Calculated properties

According to WC, NbNi₂Al₃ (110) (P4/mmm, #123) (slab thickness = 4.0 Å) has a density of states within about 0.2 eV of the Fermi level of 0.633 states/eV per atom.

At the DFT-PBEsol level, a Fe_Co center (site 3 of 3) in Co₃NiSi₄ (P4/mmm, #123) (doped with 8.33% iron) shows a density of states within about 0.4 eV of the Fermi level of 0.655 states/eV per atom, a spin polarisation near the Fermi level of -14.74 %, a net spin moment of the cell of 3.639 μB and a largest spin moment on one atom of 0.890 μB.

At the PET-OMat-S (machine-learned potential) level, BaSrVO₄ (Cmcm, #63) shows a transverse speed of sound in a polycrystal of 3.138 km/s and an elastic Debye temperature of 422.7 K.

According to MACE-MPA-0 (machine-learned potential), HfTiGe (I4/mmm, #139) has a bulk modulus of 146 GPa.

According to MACE-MPA-0 (machine-learned potential), Li2NiO2 (P-3m1) has a volume of 8.7 Å³/atom. Measurements on Li2NiO2 (Immm) find a volume of 9.39 Å³/atom (diffraction).

According to DFT-PBEsol, a Vac_B⁰ center in YNi₅B₂ (Immm, #71) (relative to the pure elements, supercell of 32 atoms) has a formation energy of 1.96 eV.

At the DFT-PBEsol level, an In_Pb center in pyrite-type lead dioxide (1/8 substitution) shows a substitution energy of -0.21 eV.

At the DFT-PBEsol level, NaRhF₆ (Fm3̄m, #225) shows a net magnetic moment of 0.25 μB/atom.

According to DFT (LDA), the (110) surface of NiAl5 (P4/mmm) (3.9 Å film) (remark: doubtful: it includes the strain energy of another functional's geometry) has a surface energy of 1.51 J/m2.

At the DFT-HSE06 level, Mg₅Zn (101̄0) (R32, #155) (slab thickness = 6.2 Å) shows a density of states within about 0.2 eV of the Fermi level of 0.339 states/eV per atom.

According to DFT-PBEsol, CaLaZnIn (F4̄3m, #216) has a computed band gap of 0.00 eV.

At the mBEEF level, YbFe₂ (P6₃/mmc, #194) (remark: 4f moments left out) shows a density of states within about 0.4 eV of the Fermi level of 0.997 states/eV per atom, a spin polarisation near the Fermi level of -60.45 % and a largest spin moment on one atom of 2.419 μB.